{"formula": "L21 SnCo₂V", "xc": "PBEsol", "volume [Å³ per atom]": 13.1, "measured": "volume 13.46 Å³/atom (diffraction)"}
{"formula": "NbTaN", "sg": "P31m, No. 157", "case": "substitutional As on the N site (site 1 of 2), 1 out of 9", "xc": "SCAN", "remark": "doubtful: it includes the strain energy of another functional's geometry", "substitution energy [eV]": 4.91}
{"formula": "PbSiGe₂", "sg": "R3m, No. 160", "xc": "PBE", "lattice constant a [Å]": 4.227, "lattice constant c [Å]": 21.17}
{"formula": "Al₃PAs₂", "sg": "P3m1, No. 156", "case": "(112̄0) face, film 9.9 angstroms in thickness", "xc": "r2SCAN", "remark": "doubtful: it includes the strain energy of another functional's geometry", "surface energy [J/m²]": 0.91}
{"formula": "SnZnS2", "case": "In substituting for Sn in a sheet, 11.1% In", "xc": "HSE06", "remark": "doubtful", "electron affinity [eV]": 5.19}
{"formula": "BaI2", "sg": "P31m", "case": "neutral I vacancy (11-fold site), 27-atom cell", "xc": "r2SCAN", "mean outward shift of the defect site's first shell of neighbours [Å]": -0.024, "largest shift of a host atom [Å]": 0.183}
{"formula": "Mo3SSe3Te2", "case": "neutral Mo vacancy (next to 2 S, 2 Se and 2 Te) in a sheet, 27-atom cell", "xc": "PBEsol", "remark": "doubtful: the k-points may have missed a band edge, or a crossing of bands", "calculated gap between filled and empty levels [eV]": 0.109}
{"formula": "Pb₃CaI₈", "sg": "P3̄m1, No. 164", "case": "two-dimensional crystal, 2-layer stack", "xc": "HSE06@PBE", "ionization potential [eV]": 6.78}
{"formula": "MnP-type palladium monosilicide", "case": "(100) face, film 13.9 angstroms in thickness", "xc": "MACE-MPA-0 (machine-learned potential)", "surface energy [J/m²]": 1.49}
{"formula": "ruthenium diboride", "sg": "Pmmn, No. 59", "case": "(100) face, film 7.1 angstroms in thickness", "xc": "PET-OMAD-S (machine-learned potential)", "surface energy [J/m²]": 2.78}
{"formula": "CaCuO2", "sg": "P4/mmm", "case": "neutral O vacancy, 32-atom cell", "xc": "AM05", "density of states within about 0.4 eV of the Fermi level [states/eV per atom]": 0.185}
{"formula": "rock-salt cesium chloride", "case": "(001) face, film 3.5 angstroms in thickness", "xc": "PET-OMat-S (machine-learned potential)", "surface energy [J/m²]": 0.10}
{"formula": "hexagonal-diamond germanium", "case": "substitutional Si dopant, 1 out of 36", "xc": "SevenNet-l3i5 (machine-learned potential)", "substitution energy [eV]": 0.03}
{"formula": "sphalerite (zinc sulfide)", "xc": "PBE", "static permittivity": 9.5, "measured": "static permittivity 8.3 (β)"}
{"formula": "L12 Ir₃Sc", "case": "(111) face, film 6.7 angstroms in thickness", "xc": "PBE", "work function [eV]": 4.28}
{"formula": "WTiO₅", "sg": "Pmn2₁, No. 31", "case": "(100) face, film 3.8 angstroms in thickness", "xc": "PBE", "ionization potential [eV]": 6.95}
{"formula": "Sn₂GeN₄", "sg": "P2₁/m, No. 11", "xc": "HSE06@PBE", "calculated band gap [eV]": 1.82}
{"formula": "tetragonal Fe2B", "sg": "I4/mcm", "case": "(101) surface, 8.0 Å film", "xc": "PBEsol", "work function [eV]": 4.42, "measured": "Fe2B (I4/mcm): work function 3.3 eV"}
{"formula": "bcc Fe", "sg": "Im-3m", "case": "(001) surface, 21.2 Å film", "xc": "PBE", "surface energy [J/m²]": 2.55, "measured": "Fe (Im-3m): mean surface energy 2.17 J/m²"}
{"formula": "chalcopyrite zinc tin arsenide", "xc": "MACE-MPA-0+D3(BJ) (machine-learned potential)", "volume [Å³ per atom]": 25.3, "measured": "volume 25.04 Å³/atom (diffraction)"}
{"formula": "TiTaO₄", "sg": "Cmmm, No. 65", "case": "(010) face, film 13.6 angstroms in thickness", "xc": "LDA", "work function [eV]": 4.70}
{"formula": "GaAgBr₄", "sg": "Cmcm, No. 63", "xc": "PBE+D3(BJ)", "calculated band gap [eV]": 2.57}
{"formula": "gallium antimonide-I", "case": "(110) face, film 8.6 angstroms in thickness", "xc": "HSE06", "ionization potential [eV]": 4.91, "measured": "ionisation energy 4.76 eV (single crystal, (110) face, photoelectric threshold)"}
{"formula": "ordered Au₂PbP₁.₅Sb₀.₅", "sg": "Cm, No. 8", "xc": "PBE", "energy of formation [eV per atom]": 0.03}